crystal, space group, case, functional, result, measured
hexagonal Ni2OS, P-6m2, at 10 GPa, DFT (PBEsol), lattice constant a 3.050 Å; lattice constant c 5.006 Å; density 6.813 g/cm³; mean distance to the nearest neighbour 2.150 Å; mean distance from the Ni site to its 6 nearest neighbours 2.161 Å, -
Er3CoSi3, C2/m, -, DFT (PBE), lattice constant a 10.36 Å; lattice constant b 4.140 Å; lattice constant c 13.34 Å; β of the conventional cell 111.0 °, -
orthorhombic ordered PbTi0.5Hf0.5O3, Pmm2, -1% biaxial strain in the (001) plane, DFT (LDA), lattice constant a 3.942 Å; lattice constant b 7.796 Å; lattice constant c 4.188 Å; density 9.506 g/cm³; mean distance to the nearest neighbour 2.023 Å; shortest distance from Ti to its first shell of neighbours 1.773 Å, -
Ge3Si, P3m1, -, DFT (PBEsol), lattice constant a 3.954 Å; lattice constant c 12.97 Å; density 4.653 g/cm³; mean distance to the nearest neighbour 2.411 Å, -
trigonal Ge3Ni4Pt3Si, P3m1, -, DFT (r2SCAN), lattice constant a 3.894 Å; lattice constant c 11.92 Å; density 11.30 g/cm³; mean distance to the nearest neighbour 2.405 Å; shortest distance from Ni to its first shell of neighbours 2.280 Å; longest distance from Ni to its first shell of neighbours 2.866 Å, -
orthorhombic Nb2O6SrTa, Amm2, -0.8% uniaxial strain along [001], DFT (LDA), lattice constant a 2.899 Å; lattice constant b 11.67 Å; lattice constant c 7.236 Å; density 7.469 g/cm³; mean distance to the nearest neighbour 2.029 Å; shortest distance from Nb to its first shell of neighbours 1.917 Å, -
LiNbO3, C2/m, -1.5% biaxial strain in the (010) plane, DFT (PBE), lattice constant a 5.014 Å; lattice constant b 9.816 Å; lattice constant c 5.077 Å; density 3.986 g/cm³; mean distance to the nearest neighbour 1.966 Å; shortest distance from O to its first shell of neighbours 1.942 Å, "unstrained LiNbO3 (point group 3m, R3c): density = 4.7 g/cm³ (single crystal)"
rhombohedral Al4Nb3Ru8Ti, R-3m, -1.2% biaxial strain in the (0001) plane, DFT (PBEsol), lattice constant a 4.263 Å; lattice constant c 42.68 Å; density 9.220 g/cm³; mean distance to the nearest neighbour 2.609 Å; shortest distance from Ru to its first shell of neighbours 2.601 Å; longest distance from Ru to its first shell of neighbours 2.716 Å, -
hexagonal Co6Ge2MgSi4, P6/mmm, -, DFT (PBE), lattice constant a 4.949 Å; lattice constant c 7.570 Å, -
MoCoB, Pnma, +0.5% biaxial strain in the (010) plane, DFT (PBE), lattice constant a 5.768 Å; lattice constant b 3.224 Å; lattice constant c 6.640 Å; density 8.913 g/cm³; mean distance to the nearest neighbour 2.178 Å; shortest distance from B to its first shell of neighbours 2.075 Å, "MoCoB (Pnma): a = 5.741, b = 3.232, c = 6.634 Å (diffraction, on the paper's own axes)"
CdZnSeTe, P3m1, +2.25% biaxial strain in the (11-20) plane, DFT (PBE), lattice constant a 4.416 Å; lattice constant c 7.311 Å; density 5.276 g/cm³; mean distance to the nearest neighbour 2.604 Å; shortest distance from Zn to its first shell of neighbours 2.517 Å; longest distance from Zn to its first shell of neighbours 2.709 Å, -
rhombohedral AgBiO2, R-3m, -, DFT (PBE), lattice constant a 3.696 Å; lattice constant c 19.22 Å; density 7.643 g/cm³; mean distance to the nearest neighbour 2.158 Å; shortest distance from Bi to its first shell of neighbours 2.415 Å; longest distance from Bi to its first shell of neighbours 2.415 Å, -
YScAlInN4, Cm, -, DFT (PBE), lattice constant a 10.66 Å; lattice constant b 3.187 Å; lattice constant c 5.825 Å; density 5.599 g/cm³; mean distance to the nearest neighbour 2.143 Å; β of the conventional cell 95.97 °, -
zinc-blende FeN, F-43m, -, DFT (PBEsol), lattice constant a 4.187 Å; density 6.320 g/cm³; mean distance to the nearest neighbour 1.813 Å; shortest distance from Fe to its first shell of neighbours 1.813 Å; longest distance from Fe to its first shell of neighbours 1.813 Å, a = 4.307 Å (zincblende)
L12 Ir3Ta, Pm-3m, -, DFT (PBEsol), lattice constant a 3.883 Å; density 21.48 g/cm³; mean distance to the nearest neighbour 2.746 Å, "a = 3.889 Å (diffraction), density = 20.6 g/cm³ (approximate)"
3R-S2W, R3m, -, PBE+D3(BJ), lattice constant a 3.156 Å; lattice constant c 18.10 Å; density 7.910 g/cm³; mean distance to the nearest neighbour 2.408 Å, "a = 3.16, c = 18.45 Å (3R), density = 7.73 g/cm³ (3R)"
monoclinic PtSe4Ta, P2/m, at 2 GPa, PBE+D3(BJ), lattice constant a 5.578 Å; lattice constant b 3.602 Å; lattice constant c 6.210 Å; density 9.210 g/cm³; mean distance to the nearest neighbour 2.549 Å; shortest distance from Ta to its first shell of neighbours 2.554 Å, -
orthorhombic Al2As2GaSb, Immm, at 2 GPa, DFT (PBEsol), lattice constant a 3.671 Å; lattice constant b 5.357 Å; lattice constant c 11.90 Å; density 5.608 g/cm³; mean distance to the nearest neighbour 2.587 Å; mean distance from the Sb site to its 6 nearest neighbours 2.822 Å, -
orthorhombic Br2F2Sn, Cmmm, -2.4% biaxial strain in the (010) plane, r²SCAN+D3(BJ), lattice constant a 4.077 Å; lattice constant b 15.90 Å; lattice constant c 4.075 Å; density 3.978 g/cm³; mean distance to the nearest neighbour 2.201 Å; shortest distance from Sn to its first shell of neighbours 2.037 Å, -
akimotoite (MgO3Si), -, +1% uniaxial strain along [0001], DFT (PBEsol), lattice constant a 4.740 Å; lattice constant c 13.73 Å; density 3.745 g/cm³; mean distance to the nearest neighbour 1.819 Å; shortest distance from Si to its first shell of neighbours 1.774 Å; longest distance from Si to its first shell of neighbours 1.831 Å, "unstrained MgO3Si (R-3): a = 4.729, c = 13.561 Å (single crystal, single-crystal X-ray diffraction); unstrained MgO3Si (ilmenite type, R-3): density = 3.81 g/cm³ (from unit cell)"
CaCo6B4, P6/mmm, -, DFT (PBE), lattice constant a 5.283 Å; lattice constant c 5.161 Å, -
Hf3ZrN4, C2/m, -1% uniaxial strain along [001], DFT (PBEsol), lattice constant a 10.60 Å; lattice constant b 3.192 Å; lattice constant c 5.466 Å; density 12.44 g/cm³; mean distance to the nearest neighbour 2.234 Å; shortest distance from Hf to its first shell of neighbours 2.225 Å, -
orthorhombic As2Nb5P4Ta, Imm2, +0.5% biaxial strain in the (001) plane, DFT (PBEsol), lattice constant a 3.371 Å; lattice constant b 3.374 Å; lattice constant c 34.07 Å; density 7.878 g/cm³; mean distance to the nearest neighbour 2.536 Å; shortest distance from Nb to its first shell of neighbours 2.513 Å, -
monoclinic AsGaInN, Pm, -1% uniaxial strain along [010], DFT (PBEsol), lattice constant a 6.084 Å; lattice constant b 3.624 Å; lattice constant c 6.700 Å; density 6.149 g/cm³; mean distance to the nearest neighbour 2.143 Å; shortest distance from Ga to its first shell of neighbours 1.980 Å, -
tetragonal O4TiV, I-4m2, +1.2% uniaxial strain along [001], DFT (PBE), lattice constant a 3.754 Å; lattice constant c 9.681 Å; density 3.964 g/cm³; mean distance to the nearest neighbour 1.925 Å; shortest distance from O to its first shell of neighbours 1.917 Å; longest distance from O to its first shell of neighbours 2.030 Å, -
orthorhombic CoSiV, Pnma, -1% biaxial strain in the (100) plane, DFT (PBE), lattice constant a 6.021 Å; lattice constant b 3.527 Å; lattice constant c 6.771 Å; density 6.373 g/cm³; mean distance to the nearest neighbour 2.326 Å; shortest distance from Co to its first shell of neighbours 2.234 Å, "CoSiV (Pnma): a = 5.954, b = 3.596, c = 6.856 Å (293 K, diffraction, on the paper's own axes)"
monoclinic Sb4SrZn4Zr, P2/m, -1.5% biaxial strain in the (001) plane, DFT (PBEsol), lattice constant a 6.864 Å; lattice constant b 4.419 Å; lattice constant c 7.918 Å; density 6.412 g/cm³; mean distance to the nearest neighbour 2.729 Å; shortest distance from Sb to its first shell of neighbours 2.608 Å, -
HfZr2TiO8, Cm, -, DFT (r2SCAN), lattice constant a 11.12 Å; lattice constant b 3.956 Å; lattice constant c 7.886 Å; density 5.497 g/cm³; mean distance to the nearest neighbour 2.008 Å; β of the conventional cell 110.8 °, -
orthorhombic HgLa2PbSi2, Imm2, +1.5% uniaxial strain along [100], DFT (PBEsol), lattice constant a 4.443 Å; lattice constant b 4.531 Å; lattice constant c 15.13 Å; density 8.089 g/cm³; mean distance to the nearest neighbour 2.789 Å; shortest distance from Si to its first shell of neighbours 2.477 Å, -
SSeW, -, two-dimensional crystal, DFT (PBE), lattice constant a 3.253 Å; mean distance to the nearest neighbour 2.466 Å; height between the outermost atoms 3.252 Å, -
monoclinic ordered InTe0.5Se0.25S0.25, Cm, -2.25% biaxial strain in the (100) plane, DFT (PBE), lattice constant a 11.87 Å; lattice constant b 6.819 Å; lattice constant c 8.164 Å; density 5.640 g/cm³; mean distance to the nearest neighbour 2.795 Å; shortest distance from Se to its first shell of neighbours 2.654 Å, -
monoclinic CrCuHfSe4, P2/m, -1% uniaxial strain along [001], DFT (PBEsol), lattice constant a 6.251 Å; lattice constant b 3.681 Å; lattice constant c 11.80 Å; density 7.463 g/cm³; mean distance to the nearest neighbour 2.531 Å; shortest distance from Cu to its first shell of neighbours 2.473 Å, -